With GW (G0W0 from r2SCAN), we obtain for SnTeS4 (P2/m) (+3% shear strain between [100] and [010]) a calculated band gap of 1.37 eV.
With HSE12s, we obtain for Au₂BeGeSe₄ (Ama2, orthorhombic) a calculated band gap of 0.00 eV.
Calculations on In₂MgN₄Si (I-42m, tetragonal) with HSE12 yield a calculated band gap of 2.88 eV.
Calculations on InNiPdSn (P4mm, tetragonal) (-3.6% uniaxial strain along [001], other dimensions held) with r²SCAN yield a calculated band gap of 0.00 eV.
With HSE12s+SOC, we obtain for TaIr3Al2 (P4/mmm) (at 5 GPa) a calculated band gap of 0.00 eV.
Calculations on P₂Pt₅Y₂ (P4/mmm, tetragonal) with LDA yield a calculated band gap of 0.00 eV.
Calculations on Ag₃CsF₆ (Cmmm, orthorhombic) with r²SCAN yield a calculated band gap of 0.00 eV.
Calculations on GeHfO₈Zr₂ (I4/mmm, tetragonal) with r²SCAN yield a calculated band gap of 0.24 eV.
Calculations on SiSe2 (P-3m1) with LDA yield a calculated band gap of 0.24 eV. In experiments on SiSe2 (phase not stated), the band gap is 2.4 eV.
With HSE03, we obtain for C₆N₄ (P2₁/c, monoclinic) (at 2 GPa) a calculated band gap of 2.74 eV.
Calculations on GaGeNaO₄ (I-4, tetragonal) with DD-RSH-CAM yield a calculated band gap of 7.50 eV.
With HSE, we obtain for SnPb2TeO4Br2 (Amm2) (+2.4% biaxial strain in the (100) plane) a calculated band gap of 2.33 eV.
Calculations on ordered Ge₀.₈₇₅Si₀.₁₂₅ (Cm, monoclinic) (+2.25% uniaxial strain along [100]) with LDA yield a calculated band gap of 0.00 eV.
With HSE06+D3(BJ), we obtain for β-O (R-3m) a calculated band gap of 4.32 eV.
Calculations on BeAs2 (C2/c) (at 12 GPa) with r²SCAN yield a calculated band gap of 0.53 eV.
With LDA, we obtain for AgGaTe₂ (Amm2, orthorhombic) (-2.4% uniaxial strain along [010]) a calculated band gap of 0.00 eV. Experimentally, unstrained AgGaTe2 (I-42d) has a band gap of 1.32 eV.
With SCAN0, we obtain for Pb3Sn2O7 (R-3c) a calculated band gap of 4.28 eV.
Calculations on NbSi₄Ti (C2/m, monoclinic) (-1.5% biaxial strain in the (001) plane) with GGA-PBEsol yield a calculated band gap of 0.00 eV.
Calculations on Lu₂Si₂Zn (Immm, orthorhombic) with HSEsol+SOC yield a calculated band gap of 0.00 eV.
Calculations on MgMnSi (P4/nmm, tetragonal) (+2.4% uniaxial strain along [001], other dimensions held) with r²SCAN yield a calculated band gap of 0.00 eV.
With SCAN+rVV10, we obtain for Pd7Al (I4/mmm) (-1.6% biaxial strain in the (001) plane) a calculated band gap of 0.00 eV.
With HSE06+D3, we obtain for Br₃I (P-1, triclinic) (at 1 GPa) a calculated band gap of 2.02 eV.
Calculations on IrTe6Br3 (R-3c) (+1.5% uniaxial strain along [0001], other dimensions held) with HSE06@PBE yield a calculated band gap of 1.50 eV.
With GGA-PBEsol, we obtain for BiC₂HgZr₄ (P-6m2, hexagonal) a calculated band gap of 0.00 eV.
Calculations on AgSbSn (P3m1, trigonal) (+0.5% biaxial strain in the (0001) plane) with r²SCAN yield a calculated band gap of 0.00 eV.
With GGA-PBEsol, we obtain for SbVO4 (I41/a) a calculated band gap of 1.08 eV.
Calculations on HfW4Se10 (P-3m1) with HSE yield a calculated band gap of 0.00 eV.
Calculations on In₃O₁₄Si₂TaZn₃ (P321, trigonal) with HSE yield a calculated band gap of 3.63 eV.
Calculations on C₂N₄O₄S₃ (C2/c, monoclinic) (-2% biaxial strain in the (001) plane) with r2SCAN+rVV10 yield a calculated band gap of 1.81 eV.
With LDA, we obtain for Ag₂BeGeS₄ (I-4, tetragonal) a calculated band gap of 1.36 eV.
Calculations on AgCu₃Ga₃ (I4mm, tetragonal) (on the lattice of AgCu3Al3) with AM05 yield a calculated band gap of 0.00 eV.
With HSE, we obtain for body-centered cubic Pt a calculated band gap of 0.00 eV. As measured, Pt (Fm-3m) has a band gap of 0 eV (a metal, no gap).